DFT results

formula  space group  system  experimental value  functional  remark  result
wurtzite GaN co-doped with Mg (4.17% of cation sites) and Ti (4.17% of cation sites)  -  zero external stress, random alloy modelled by one Ga₄₄Mg₂Ti₂N₄₈ SQS  -  LDA  not checked against measurements  a-axis length 3.164 Å; c lattice parameter 5.142 Å
BaSn  Cmcm, no. 63  cell edges c, a, b in order of increasing length  a = 5.31, b = 12.485, c = 4.65 Å (diffraction, on the paper's own axes)  r²SCAN  -  unit cell dimension a 5.373 Å; unit-cell parameter b 12.636 Å; unit-cell parameter c 4.708 Å
polar Pca2₁ phase of HfO₂ with 6.25 cat.% Sr and compensating vacancies on 3.12% of O sites  -  (111) epitaxial film, +2% biaxial strain, alloy modeled by one Hf₃₀Sr₂O₆₂ SQS  -  r2SCAN+rVV10  not checked against measurements; the polar phase is strongly distorted  a-axis length 5.255 Å; b-axis lattice parameter 5.067 Å; c lattice parameter 5.135 Å
LaP₂Ru₂  I4/mmm, no. 139  -  a = 4.025, c = 10.662 Å (ThCr2Si2-type tetragonal, powder X-ray diffraction)  r²SCAN  -  unit cell dimension a 4.025 Å; unit-cell parameter c 10.989 Å
perovskite-type BaTiO₃  -  (001) film, +1% biaxial epitaxial strain, Amm2, apc ≤ bpc  -  r2SCAN+rVV10  not checked against measurements  unit-cell dimension a 4.046 Å; unit cell parameter b 4.046 Å; unit cell parameter c 3.949 Å; volume per formula unit 64.63 Å³; avg. ∠M–X–M (X = anion linking MX₆ octahedra) 172.1 deg
rock salt-type AlN:Zn,Si (16.7% Zn, 16.7% Si, relative to all cations)  -  zero external stress, random alloy modelled by one Al₃₂Zn₈Si₈N₄₈ SQS  -  GGA-PBEsol  not checked against measurements  a-axis length 4.065 Å
rock salt AlN with Ca on 16.7% of the cation sites and Zr on 16.7% of the cation sites  -  stress-free, one quasi-random Al32Ca8Zr8N48 cell  -  LDA  not checked against measurements  a-axis length 4.286 Å
wurtzite GaN co-doped with Ca (16.7% of cation sites) and Nb (8.33% of cation sites)  -  zero external stress, random alloy modelled by one Ga₃₆Ca₈Nb₄N₄₈ SQS  -  GGA-PBEsol  not checked against measurements  a-axis length 3.305 Å; c lattice parameter 5.279 Å
TiO₂ in the rutile structure with Ti partially replaced by Ga and W (2 and 1, respectively, in 8 formula units)  -  minimum-energy configuration among those sampled, fully optimized, C2/m symmetry, axes as in undistorted rutile, ordered a ≤ b  -  LDA  not checked against measurements; its symmetry isn't settled  unit-cell dimension a 4.561 Å; unit cell parameter b 4.561 Å; unit cell parameter c 2.931 Å; volume per formula unit 30.49 Å³; largest departure of a unit-cell angle from 90° 0.9 deg
ZrO₂ (Pca2₁)  -  (001) epitaxial film, in-plane biaxial strain 0%  -  LDA  not checked against measurements  a-axis length 5.213 Å; b-axis lattice parameter 5.016 Å; c lattice parameter 5.030 Å
layered hexagonal (held flat) GaN with Yb on 25% of the cation sites  -  stress-free, one quasi-random Ga36Yb12N48 cell  -  r2SCAN+rVV10  not checked against measurements  a-axis length 3.463 Å; c lattice parameter 4.700 Å
layered hexagonal AlN co-doped with 8.33 cat% Ca and 4.17 cat% V, held flat  -  zero external stress, random alloy modelled by one Al₄₂Ca₄V₂N₄₈ SQS  -  GGA-PBEsol  not checked against measurements  a-axis length 3.354 Å; c lattice parameter 4.223 Å
layered hexagonal (held flat) GaN with Mg on 12.5% of the cation sites and Ti on 12.5% of the cation sites  -  stress-free, one quasi-random Ga36Mg6Ti6N48 cell  -  LDA  not checked against measurements  a-axis length 3.334 Å; c lattice parameter 4.525 Å
wurtzite Al0.75Sc0.25N with O on 12.5% of the anion sites and compensating vacancies on 4.17% of the cation sites  -  stress-free, one quasi-random Al34Sc12N42O6 cell  -  r²SCAN  not checked against measurements  a-axis length 3.232 Å; c lattice parameter 4.986 Å
rutile cell of 8 TiO₂ formula units in which hafnium replaces 1 of the titanium atoms  -  (001) thin film at an equibiaxial strain of 0%, C2/m phase, axes of the rutile prototype with a ≤ b  -  r2SCAN+rVV10  not checked against measurements  unit-cell dimension a 4.621 Å; unit cell parameter b 4.621 Å; unit cell parameter c 2.987 Å; volume per formula unit 31.88 Å³; largest departure of a unit-cell angle from 90° 0.5 deg
wurtzite AlN co-doped with Ca (16.7% of cation sites) and Hf (16.7% of cation sites)  -  (0001) epitaxial film, -1% biaxial strain, alloy modeled by one Al₃₂Ca₈Hf₈N₄₈ SQS  -  LDA  not checked against measurements  a-axis length 3.244 Å; c lattice parameter 5.141 Å
wurtzite AlN with Yb on 16.7% of the cation sites  -  stress-free, one quasi-random Al40Yb8N48 cell  -  r²SCAN  not checked against measurements  a-axis length 3.216 Å; c lattice parameter 5.062 Å
Mg-doped layered hexagonal ZnO (25% of cation sites, layers held flat)  -  zero external stress, random alloy modelled by one Zn₃₆Mg₁₂O₄₈ SQS  -  LDA  not checked against measurements  a-axis length 3.398 Å; c lattice parameter 4.327 Å
HfRhGe  Pnma  axes b < a < c  -  r²SCAN  -  unit cell dimension a 6.542 Å; unit-cell parameter b 3.968 Å; unit-cell parameter c 7.557 Å
polar Pca2₁ phase of HfO₂ with 18.8 cat.% In and compensating vacancies on 4.69% of O sites  -  zero external stress, random alloy modelled by one Hf₂₆In₆O₆₁ SQS  -  GGA-PBEsol  not checked against measurements  a-axis length 5.202 Å; b-axis lattice parameter 5.061 Å; c lattice parameter 5.091 Å
zinc blende AlN with Mg on 4.17% of the cation sites and Ti on 4.17% of the cation sites  -  stress-free, one quasi-random Al44Mg2Ti2N48 cell  -  r²SCAN  not checked against measurements  a-axis length 4.393 Å
polar Pca2₁ phase of HfO₂ with 12.5 cat.% Y and compensating vacancies on 3.12% of O sites  -  (111) epitaxial film, +2% biaxial strain, alloy modeled by one Hf₂₈Y₄O₆₂ SQS  -  r2SCAN+rVV10  not checked against measurements  a-axis length 5.272 Å; b-axis lattice parameter 5.104 Å; c lattice parameter 5.134 Å
polar Pca2₁ phase of HfO₂ with 3.12 cat.% Sr and compensating vacancies on 1.56% of O sites  -  (001) epitaxial film, +2% biaxial strain, alloy modeled by one Hf₃₁SrO₆₃ SQS  -  r²SCAN  not checked against measurements  a-axis length 5.364 Å; b-axis lattice parameter 5.136 Å; c lattice parameter 5.030 Å
polar Pca2₁ phase of Hf₀.₅Zr₀.₅O₂ with 6.25 cat.% Al and compensating vacancies on 1.56% of O sites  -  (001) epitaxial film, -1% biaxial strain, alloy modeled by one Hf₁₅Zr₁₅Al₂O₆₃ SQS  -  GGA-PBEsol  not checked against measurements  a-axis length 5.178 Å; b-axis lattice parameter 4.964 Å; c lattice parameter 5.075 Å